Ce2PtGa in Amm2; DFT (r2SCAN); volume: 24.9 Å³/atom
NaAcSe2 in R-3m; r²SCAN+rVV10; electron density of states mass: 1.3 m_e; effective density of conduction states at 300 K: 3.6e+19 per cm³; distance to the next conduction band: 2.04 eV; hole mass: 1.4 m_e; hole density of states mass: 4.1 m_e; effective density of valence states at 300 K: 2e+20 per cm³
TiRu6Al5 in Cmmm; DFT (r2SCAN); shear modulus: 114 GPa; Young's modulus: 291 GPa; Poisson ratio: 0.28; density: 8.12 g/cm³; hydrostatic bulk modulus: 223 GPa; universal anisotropy index: 0.06
Ba2ZnIrO6 in Fm-3m; DFT (r2SCAN); bulk modulus: 140 GPa
Sr3Th2PuAs6 in C2/m; r²SCAN+rVV10; volume: 28.8 Å³/atom
CaPd4In2Sn in R-3m; DFT (r2SCAN); states at Fermi level with spin-orbit coupling: 0.34 per eV per atom
Rb2K2PdO4 in C2/m; DFT (r2SCAN); theoretical band gap: 0.19 eV
Na2Sr2Tl in I4/mmm; DFT (r2SCAN); volume: 39.5 Å³/atom
Sc6MnBi2 in P-62m; DFT (r2SCAN); mean Bader charge (Sc): 1.23 e; mean Bader charge (Mn): -3.21 e; mean Bader charge (Bi): -2.10 e
RbLiTiSe3 in C2/c; r²SCAN+rVV10; mean electron mass: 1.20 m_e
La6PtSe5 in C2/m; r²SCAN+rVV10; width of hyperbolic range: 0.00 eV; mean interband ε2 from 800 to 2500 nm: 29
V6MoFe in Cmmm; DFT (r2SCAN); mean spins within spheres (Fe): 1.63 μB
La2Pt4InSb3 in P-4m2; DFT (r2SCAN); states at Fermi level with spin-orbit coupling: 0.37 per eV per atom
ZrPd7Ga2 in I4/mmm; DFT (r2SCAN); energy of formation: -0.67 eV/atom
Mg2Rh5SiB2 in P4/mbm; DFT (r2SCAN); volume: 12.4 Å³/atom
MnCo3 in I4/mmm; DFT (r2SCAN); net moment: 2.27 μB/atom; vs lab value: Co0.75Mn0.25 (alloy, Fm-3m): saturation moment per atom = 0.5 μB (magnetisation)